Calculated properties

When TaRuNiAl in F-43m is calculated with r²SCAN+rVV10, the mean atomic volume is 13.9 Å3/atom. We ran r2SCAN on Ti3WPd2 in Cmmm (P = 4.5 GPa) and found that its mean atomic volume is 15.2 Å3/atom. We ran LDA on Zr2AsPTeSe in Cm and found that its mean atomic volume is 20.1 Å3/atom. When ordered Cd0.4Hg0.4Zn0.2S in R3m ((0001) biaxial strain, ε = -0.75%) is calculated with r2SCAN, the mean atomic volume is 24.2 Å3/atom. When Lu6As2PSb3 in C2/m is calculated with r2SCAN, the mean atomic volume is 25.0 Å3/atom. We ran MS-PBEl on AuAlSe2 in R-3m and found that its mean atomic volume is 23.3 Å3/atom. We ran rev-vdW-DF2 on hexagonal boron nitride (+2.4% [1-100] uniaxial strain) and found that its mean atomic volume is 9.1 Å3/atom. As measured, unstrained BN (P63/mmc) has a volume of 9.04 Å³/atom (diffraction). We ran r²SCAN+SOC on Ti2CuAl in Pmmm and found that its mean atomic volume is 15.0 Å3/atom. We ran HSE06 on SrCaMgPAs in Cmc21 (P = 1.5 GPa) and found that its mean atomic volume is 25.2 Å3/atom. When Ca2RuNi2 in Immm is calculated with r2SCAN, the mean atomic volume is 18.5 Å3/atom. We ran PET-MAD-S 1.6 (machine-learned potential) on In6PSb4As in C2 and found that its mean atomic volume is 32.1 Å3/atom. When CsRbThPbS4 in P2/m is calculated with PBEsol, the mean atomic volume is 30.1 Å3/atom. We ran HSE06 on LuRhH6 in R-3m and found that its mean atomic volume is 7.9 Å3/atom. We ran r2SCAN on RbAsS2 in Cc and found that its mean atomic volume is 32.3 Å3/atom. When ordered InAs0.4Sb0.6 in Imm2 is calculated with PBEsol, the mean atomic volume is 31.9 Å3/atom. When NaLi2AgSr2S4 in Cm is calculated with PBEsol, the mean atomic volume is 21.4 Å3/atom.